Calculated properties

1. ZrGe2SiO8 (C2/m): DFT-PBEsol mean distance from the Zr site to its 6 nearest neighbours 2.068 Å
2. In2Ga2AlAs5 (R3m), R3m-ordered, unlike-pair fraction 43%: DFT-HSE06 theoretical band gap 0.83 eV
3. ZrNiSi2 (P4/mmm): DFT-PBE density of states within about 0.2 eV of the Fermi level 0.466 states/eV per atom, mean Fermi velocity 4.794 10⁵ m/s
4. titanium orthosilicate (Cmmm), +1.6% equibiaxial strain in (010), other strain components zero: DFT-PBE mean distance to the nearest neighbour 1.865 Å, shortest distance from O to its first shell of neighbours 1.835 Å, longest distance from O to its first shell of neighbours 2.024 Å
5. TiTaMo4 (Amm2): PET-OMat-S (machine-learned potential) volume 16.2 Å³ per atom
6. cubic BaTiO3 (Pm-3m), +0.5% uniaxial strain along [110]: vdW-DF-C09 volume 12.7 Å³ per atom [measured: unstrained BaTiO3 (Pm-3m): volume 13.14 Å³/atom (298 K, diffraction)]
7. hcp copper (P63/mmc), biaxially strained by +1% in the (0001) plane: PET-OMAD-S (machine-learned potential) (remark: without LO-TO splitting) highest zone-center phonon frequency 255 cm⁻¹
8. tungsten disulfide (R-3m): DFT (LDA) density of states within about 0.2 eV of the Fermi level 0.345 states/eV per atom, mean Fermi velocity 4.521 10⁵ m/s
9. TiZrNTe2, sheet, isotropic in-plane strain of +0.75%: DFT-PBEsol theoretical band gap 0.00 eV
10. molybdenum phosphide (Fm-3m): DFT (LDA) (remark: doubtful: it includes the strain energy of another functional's geometry) energy relative to the WC type structure 699.9 meV/atom
11. HfZrCl8 (P2), at 2 GPa: vdW-DF-cx volume 23.7 Å³ per atom
12. ordered In0.5Al0.5N (P3m1), -1% [0001] uniaxial strain: DFT-PBE lattice constant a 3.345 Å, lattice constant c 5.445 Å, density 5.345 g/cm³, mean distance to the nearest neighbour 1.962 Å, shortest distance from In to its first shell of neighbours 2.111 Å, longest distance from In to its first shell of neighbours 2.193 Å
13. ordered Mo0.25W0.75S2 (R3m), biaxially strained by -0.75% in the (0001) plane: DFT-HSE06 theoretical smallest direct gap 2.130 eV [measured: Mo0.25W0.75S2 (alloy, P63/mmc): optical gap 1.9 eV (1 layer, reflectance contrast at room temperature)]
14. tungsten disilicide (P6422), same cell size and shape as CrSi2: PET-OMat-S+D3(BJ) (machine-learned potential) (remark: without LO-TO splitting) highest zone-center phonon frequency 539 cm⁻¹ [measured: WSi2 (I4/mmm): highest zone-centre phonon 450 cm⁻¹ (film, Raman scattering)]
15. SrSnHf2O6 (P4/mmm), under 2 GPa pressure: PET-OMAD-S (machine-learned potential) volume 13.6 Å³ per atom
16. NbPtS4 (C2/m), under 1 GPa pressure: PBE+D3(BJ) density of states within about 0.2 eV of the Fermi level 0.620 states/eV per atom